First-principles data

Cs₄NF in C2/m, No. 12
functional: DFT (PBE)
theoretical energy band gap: 0.0 eV

face-centered cubic platinum
functional: DFT (PBE)
theoretical energy band gap: 0.0 eV
observed: band gap = 0 eV (a metal, no gap)

SnGeSeTe in R3m, (11-20) surface, 4.2 Å film
functional: HSE06 hybrid DFT
theoretical energy band gap: 1.6 eV

ordered In₀.₅Ga₀.₅S₀.₅Se₀.₅ in P6₃mc, No. 186
functional: r2SCAN+D3(BJ)
theoretical energy band gap: 1.0 eV

ordered Sn₀.₅Si₀.₂₅Ge₀.₂₅O₂ in Immm, No. 71
functional: HSE06+D3(BJ)
theoretical energy band gap: 3.3 eV

(010) ordered Zr₀.₅Ti₀.₅Ge surface in Amm2, No. 38, thickness t = 7.7 Å
functional: DFT-LDA
theoretical energy band gap: 0.0 eV

K2TlLi3I3Br3 in Cm
functional: HSEsol
theoretical energy band gap: 4.1 eV

ordered Al₀.₂₅In₀.₂₅Ga₀.₅As in P-42m, No. 111
functional: HSE06@PBE
theoretical energy band gap: 1.2 eV

ordered Cd₀.₅Zn₀.₅O in Cmmm, No. 65
functional: DFT (PBE)
remark: doubtful: the gap is so narrow that the bands may be crossed or inverted
theoretical energy band gap: 0.1 eV

alpha-molybdenum ditelluride
functional: HSE06@PBE
theoretical energy band gap: 1.1 eV
observed: band gap = 0.88 eV (2H, 300 K, infrared measurement at ambient conditions)

rock-salt SrS in Fm-3m
functional: HSE06@PBE
theoretical energy band gap: 3.5 eV
observed: band gap = 4.1 eV

Bi₂OS₂ in P4/nmm, No. 129, sheet, number of layers: 1
functional: HSEsol
theoretical energy band gap: 1.2 eV
observed: bulk Bi2OS2 (tetragonal layered, CeOBiS2 type, P4/nmm): band gap = 0.99 eV (powder, diffuse reflectance)

Fe5Co4Ni in P4/mmm, (110) surface, 5.9 Å film
functional: WC
theoretical energy band gap: 0.0 eV

W₃NbTe₄Se₄, sheet
functional: r2SCAN meta-GGA
theoretical energy band gap: 0.0 eV

ZnGeN₂ (zinc germanium nitride) in P3m1, No. 156
functional: HSE06 hybrid DFT
theoretical energy band gap: 0.3 eV
observed: ZnGeN2 (Pna21): band gap = 3.3 eV (approximate value)

rhombohedral Sb2Se3 in R-3m
functional: LDA (VWN)
theoretical energy band gap: 0.0 eV
observed: Sb2Se3 (Pnma): band gap = 1.15 eV

(010) monoclinic copper(II) fluoride surface, thickness t = 9.3 Å
functional: DFT (PBE)
remark: doubtful
theoretical energy band gap: 0.0 eV

(100) NiPtSi₂ surface in Pmn2₁, No. 31, thickness t = 8.8 Å
functional: WC
theoretical energy band gap: 0.0 eV

(11-20) InBNP surface in P3m1, No. 156, thickness t = 10.1 Å
functional: HSE03
theoretical energy band gap: 0.8 eV

In4Ga2As2PSb3 in C2
functional: DFT (PBEsol)
theoretical energy band gap: 0.0 eV

Al3InN4 in C2/m
functional: DFT (PBEsol)
theoretical energy band gap: 2.7 eV

Mo₃B₂ in P4/mbm, No. 127
functional: DFT (PBE)
theoretical energy band gap: 0.0 eV

Ti₃SrBa₂O₉ in P-3m1, No. 164
functional: HSE06 hybrid DFT
theoretical energy band gap: 3.2 eV

wurtzite gallium phosphide
functional: PBE+D3(BJ)+SOC
theoretical energy band gap: 1.3 eV
observed: GaP (P63mc): band gap = 2.19 eV (nanostructure, film, 10 K, photoluminescence excitation)